First-principles data

Ti$_4$CN [I$\bar{4}$m2]; GFN1-xTB (tight binding); volume: 12.5 Å³/atom
Y$_2$PdInPb$_4$ [P4/mmm]; PBE; volume: 26.1 Å³/atom
Ge$_3$Si$_3$C [Cm], +1% [001] uniaxial strain; PBEsol; volume: 18.1 Å³/atom
MnPtNi$_2$ [Pmm2]; PBEsol; volume: 12.3 Å³/atom
cubic perovskite SrNbO3 [Pm-3m], -1.5% biaxial strain in the (001) plane; PBEsol; volume: 12.8 Å³/atom; vs experiment: unstrained SrNbO3 (Pnma): volume = 13.07 Å³/atom (diffraction)
Ti$_7$Cu$_3$Al$_4$ [P4mm], -1% (001) biaxial strain; EAM (force field); volume: 16.2 Å³/atom
Ba$_2$SrTi$_3$O$_9$ [P4/mmm], -1.5% [100] uniaxial strain; PBEsol; volume: 12.2 Å³/atom
ordered Sn$_{0.25}$Si$_{0.25}$Ge$_{0.5}$ [Pmm2], -3% (010) biaxial strain; GFN1-xTB (tight binding); volume: 25.0 Å³/atom
ordered Ge$_{1.5}$Si$_{1.5}$N$_4$ [P$\bar{6}$], -2% (0001) biaxial strain; PBE+D3; volume: 11.2 Å³/atom
AlW$_2$Mo$_3$ [Pm], +2% (100) biaxial strain; r²SCAN; volume: 16.0 Å³/atom
zinc-blende GaP, under 4 GPa; GFN1-xTB (tight binding); volume: 21.4 Å³/atom; vs experiment: GaP (F-43m) at ambient pressure: volume = 20.24 Å³/atom (diffraction)
moissanite-6H (SiC), starting from the P63mc structure; SevenNet-l3i5 (machine-learned potential); volume: 10.5 Å³/atom; vs experiment: volume = 10.36 Å³/atom (6-layer polytype, diffraction)